DFT results

Task: estimate the B3LYP+D3(BJ)-ATM result for vanadium replacing Ti (site 1 of 2) in HfZrTi2O8 (Cmm2, orthorhombic) (x_V = 12.5%).
Answer: calculated HOMO-LUMO energy gap ΔE_HL 3.190 eV, total spin magnetic moment of the cell 1 μ_B and maximum spin magnetic moment on a single atom 0.805 μ_B

Q: What does WC give for Li2TaNbO6 (R3, rhombohedral)?
A: The calculated band gap E_g is 3.51 eV.

Q: What does DFT (PBEsol) give for BaCaZrHfO6 (F-43m, cubic)?
A: The orientationally averaged electronic relative permittivity ε_r,∞ is 4.708, the orientationally averaged refractive index in the long-wavelength limit is 2.170 and the n_e − n_o is 0.000.

Q: What does DFT (r2SCAN) give for fluorite-type LaH2 (Fm-3m, cubic)?
A: The cell parameter a is 5.666 Å.
As measured, it has a = 5.658 Å (diffraction).

Q: What does DFT (PBE) give for SnSi2Ge3 (P3m1, trigonal) (remark: doubtful: it includes the strain energy of another functional's geometry)?
A: The heat of formation is 0.10 eV per atom.

Q: What does DFT (PBEsol) give for AlB3P4 (P-43m, cubic)?
A: The highest zone-center phonon frequency of the computed cell is 699.6 1/cm and the energy relative to the composition-weighted average of AlP and BP in their F-43m forms is 256.2 meV/atom.

Q: What does DFT (PBE) give for the (11-20) surface of GaAlSb2 (R3m) (4.4 Å film)?
A: The average distance from each atom to its closest neighbor is 2.643 Å, the separation of the film's two opposite outermost atomic planes is 2.795 Å and the shortest interatomic distance is 2.640 Å.

Q: What does LAK give for NbMoN2 (P-3m1, trigonal)?
A: The near-Fermi-level density of states (DOS, window half-width ≈ 0.4 eV) is 0.421 states/eV per atom.

Q: What does DFT (LDA) give for a CoAs(010) slab (Pnma, orthorhombic) (thickness t = 7.0 Å) (remark: doubtful)?
A: The work function φ is 5.21 eV.

Task: estimate the PET-MAD-S 1.6 (machine-learned potential) result for a LuIn3(111) slab (Pm-3m, cubic) (thickness t = 7.8 Å).
Answer: surface energy γ 0.83 J m⁻²

Task: estimate the hybrid DFT (HSE06) result for EuTiO3 (I4/mcm, tetragonal).
Answer: net magnetic moment μ 1.40 μB per atom
Measurements on it find a saturation moment per atom of 1.386 μB (powder, in a saturating field, 1.3 K, saturation magnetisation above 1.4 T).

Task: estimate the DFT (r2SCAN) result for a neutral missing N atom (next to 3 Hf and 3 Ti) in TiHfCN (R3m, rhombohedral) (32-atom supercell).
Answer: near-Fermi-level density of states (DOS, window half-width ≈ 0.4 eV) 0.256 states/eV per atom

Task: estimate the DFT (LDA) result for a (001) surface slab of VO2 (thickness ≈ 7 Å, Nb substituted for the outermost V).
Answer: work function φ 4.53 eV

Task: estimate the DFT (PBE) result for CaBeZnGe2 (P4/nmm) (remark: doubtful: it includes the strain energy of another functional's geometry).
Answer: heat of formation -0.28 eV per atom

Q: What does DFT (PBE) give for a HgS(10-10) slab (P63mc, hexagonal) (thickness t = 3.7 Å) (remark: doubtful)?
A: The calculated band gap E_g is 0.58 eV.
When bulk HgS (P3121) is measured, the band gap is 2.1 eV (red form).

Task: estimate the DFT (PBE) result for the (110) surface of HfTiNbN3 (I4mm) (6.6 Å film).
Answer: work function φ 2.65 eV

Q: What does r2SCAN+rVV10 give for Pb replacing In in InGa3Se3S (P3m1, trigonal) (ε_biaxial = +2%, strain plane (0001) in the ordered-cell basis, doping level 1/4) (remark: doubtful: it includes the strain energy of another functional's geometry)?
A: The substitutional energy is 1.64 eV.

Q: What does r2SCAN0 give for a neutral missing Lu atom (site 1 of 2) in Lu2TaNbO8 (P2, monoclinic) (24-atom supercell)?
A: The calculated largest energy gap near the Fermi level is 2.390 eV, the calculated HOMO-LUMO energy gap ΔE_HL is 2.143 eV, the total spin magnetic moment of the cell is 3 μ_B and the maximum spin magnetic moment on a single atom is 0.565 μ_B.

Q: What does revTPSS give for an ordered Hf0.5Zr0.5O2(010) slab (Pc, monoclinic) (thickness t = 5.2 Å) (remark: doubtful: it includes the strain energy of another functional's geometry)?
A: The surface energy γ is 1.27 J m⁻².

Q: What does HSEsol give for MgZnO2 (R3m)?
A: The calculated band gap E_g is 3.17 eV.
Experiment gives Mg0.5Zn0.5O (alloy) a band gap of 4.5 eV (film).

Task: estimate the PBE+D3(BJ) result for an ultrathin sheet of portlandite CaH2O2 (2-layer stack).
Answer: energy of cleavage 0.52 J m⁻²

Q: What does DFT (LDA) give for a (001) film of InGaBi2 (about 15 Å thick, with P for the outermost Bi)?
A: The work function φ is 5.43 eV.

Task: estimate the Tersoff (force field) result for a zinc-blende GaAs(110) slab (F-43m, cubic) (thickness t = 16.1 Å).
Answer: surface energy γ 0.92 J m⁻²
Experiment gives it a surface energy of 0.76 J/m² ((110) face, fracture surface energy).

Q: What does PBE0@PBE give for Ga5AlN6 (P31m, trigonal)?
A: The calculated band gap E_g is 4.00 eV.

Task: estimate the DFT (PBEsol) result for I replacing S in a sheet of TaS2 (1/24 substitution).
Answer: near-Fermi-level density of states (DOS, window half-width ≈ 0.4 eV) 0.524 states/eV per atom

Q: What does DFT (LDA) give for a neutral missing Ga atom (site 2 of 5) in Ga5AlAs6 (P3m1, trigonal) (36-atom supercell) (remark: doubtful: the moment doesn't fit the electron count, so bands are partly filled on this k-mesh)?
A: The total spin magnetic moment of the cell is 1.639 μ_B and the maximum spin magnetic moment on a single atom is 0.279 μ_B.

Task: estimate the DFT (PBEsol) result for a neutral F interstitial in ordered Hf0.75Zr0.25O2 (P-4m2, tetragonal) (48-atom supercell, elemental reference states) (remark: doubtful: it includes the strain energy of another functional's geometry).
Answer: formation energy 0.73 eV

Q: What does DFT (r2SCAN) give for a NiAs-type MgTe(10-10) slab (thickness t = 18.1 Å)?
A: The average distance from each atom to its closest neighbor is 2.938 Å, the separation of the film's two opposite outermost atomic planes is 17.11 Å and the shortest interatomic distance is 2.891 Å.

Q: What does DFT (PBE) give for HfTi2V2N5 (Immm, orthorhombic) (remark: doubtful: it includes the strain energy of another functional's geometry)?
A: The heat of formation is -1.59 eV per atom.

Q: What does DFT (PBEsol) give for HfSnS4 (C2/m, monoclinic)?
A: The calculated band gap E_g is 0.00 eV.

Task: estimate the revTPSS result for ordered AlP0.5As0.5 (R3m, rhombohedral).
Answer: directional harmonic mean hole mass ⟨1/m_h*⟩⁻¹ 0.299 m_0

Q: What does PBE0@PBE give for Lu replacing Y (site 1 of 2) in Y2TaNbO8 (C2, monoclinic) (1/4 substitution)?
A: The calculated largest energy gap near the Fermi level is 6.372 eV and the calculated HOMO-LUMO energy gap ΔE_HL is 6.372 eV.